1. HfZrTi2Te8 [P2_1/m], superlattice with a 2 + 2 repeat: vdW-DF2 (remark: doubtful: the k-mesh, or the interpolation on it, may be too coarse) density of states within about 0.4 eV of the Fermi level 0.471 states/eV per atom
2. Cu2CrSbTe4 [R-3m], superlattice with a 2 + 2 repeat: r2SCAN meta-GGA density 5.412 g/cm³, mean distance to the nearest neighbour 2.546 Å, lattice constant a 4.232 Å, lattice constant c 96.28 Å, mean distance from Cr to its 6 nearest neighbours 2.808 Å, mean distance from Sb to its 6 nearest neighbours 3.033 Å
3. HfNiAuAl [P-3m1]: r2SCAN meta-GGA volume 16 Å³ per atom
4. montroydite (mercury(II) oxide): mBEEF onset of strong absorption (10 per μm) 2.814 eV, reflectance at 589 nm 21.50 %, refractive index at 589 nm 2.707, extinction coefficient at 589 nm 0.230, refractive index at 193 nm 1.818, extinction coefficient at 193 nm 1.133; vs observed: refractive index 2.37 (yellow)
5. CaTlSCl, 2D sheet, 180°-twisted bilayer, Tl-on-S stacking: HSE06 hybrid DFT theoretical smallest direct gap 1.820 eV
6. Mn2CoAl [F-43m]: r2SCAN meta-GGA largest spin moment on one atom 3.620 μB
7. ZnCdC2N4 [R-3m], superlattice with a 1 + 1 repeat: PET-MAD-S 1.6 (machine-learned potential) shear modulus (Hill average) 30.02 GPa, Young's modulus (Hill average) 82.40 GPa, elastic constant C11 119.5 GPa, elastic constant C12 77.66 GPa, elastic constant C13 83.59 GPa, elastic constant C33 326.3 GPa
8. Ag3Sn [Imm2]: WC formation energy 0.0 eV per atom; vs observed: Ag3Sn (Pmmn): formation enthalpy -18.76 kJ/mol, or -0.04862 eV/atom (298.15 K, solid-state EMF at 327-427 K)
9. YCu2Ni2In [P-4m2], superlattice with a 2 + 2 repeat: DFT (PBEsol) formation energy -0.3 eV per atom
10. cubic calcium metasilicate perovskite: AM05 (remark: doubtful: it includes the strain energy of another functional's geometry) formation energy -2.9 eV per atom; vs observed: CaSiO3 (wollastonite, P-1): formation enthalpy -1630 kJ/mol (298 K)
11. Li2SiS3 [Cc]: SevenNet-0 (machine-learned potential) formation energy -1.1 eV per atom
12. Cs2MnCdBr6 [P-3m1], superlattice with a 1 + 1 repeat: LDA+U electron effective mass 0.37 electron masses
13. MgHf2 [R-3m]: WC density of states within about 0.4 eV of the Fermi level 0.669 states/eV per atom
14. BaGaSb [P3m1]: r2SCAN meta-GGA (remark: doubtful: the gap is so narrow that the bands may be inverted) electron effective mass 0.24 electron masses
15. D022 NbPd3 [I4/mmm]: BLYP density of states within about 0.4 eV of the Fermi level 0.537 states/eV per atom
16. MnNiAl2 [P4/mmm]: PBEsol+DMFT largest lasting moment of a d shell in the paramagnet 2.177 μB, largest instantaneous moment of a d shell 2.701 μB
17. CrCu3 [Pm-3m]: vdW-DF-cx (remark: not the ground state) density of states within about 0.4 eV of the Fermi level 0.574 states/eV per atom, spin polarisation near the Fermi level 3.16 %, largest spin moment on one atom 3.371 μB
18. CsCN (cesium cyanide) [R3m]: DFT (PBEsol) theoretical band gap 4.4 eV
19. Ga2AlBP3Sb [P3m1], superlattice with a 2 + 2 repeat: MACE-MPA-0 (machine-learned potential) volume 20 Å³ per atom
20. Au3Sn [Imm2]: v2-sregTM density of states within about 0.4 eV of the Fermi level 0.339 states/eV per atom
21. Y2PtAl [Amm2]: DFT-LDA density of states within about 0.4 eV of the Fermi level 0.960 states/eV per atom
22. Ir3Si2 [P-3m1]: HSE06 hybrid DFT theoretical band gap 0.0 eV
23. Ca2Sn4Se3S3 [P2/c], superlattice with a 2 + 2 repeat: DFT (PBEsol) (remark: doubtful: the gap is so narrow that the bands may be inverted) hole mass (harmonic mean over directions) 0.155 m_e
24. Nb6GeSb [Pm-3], superlattice with a 1 + 1 repeat: MS-B86bl theoretical band gap 0.0 eV
25. NiC (nickel monocarbide) [Cmcm]: HSE06 hybrid DFT volume 8 Å³ per atom
26. SrO (strontia) [P6_3/mmc]: DFT-LDA volume 16 Å³ per atom; vs observed: SrO (Fm-3m): volume 17.18 Å³/atom (diffraction)
27. LaWN2 [P4/mmm]: DFT-LDA density of states within about 0.4 eV of the Fermi level 0.334 states/eV per atom
28. CrAu5 [Cmmm]: BLYP magnetic moment 0.7 μB per atom
29. MgCdZnHgSe4 [Pmm2], superlattice with a 1 + 1 repeat: r2SCAN meta-GGA formation energy -0.8 eV per atom
30. YLuAg2Te4 [P-3m1], superlattice with a 2 + 2 repeat: r2SCAN meta-GGA formation energy -1.0 eV per atom
31. DyVO4 [I41/amd]: HSEsol magnetic moment 0.8 μB per atom
32. ScRh2NiB [P4/mmm]: SevenNet-0 (machine-learned potential) volume 14 Å³ per atom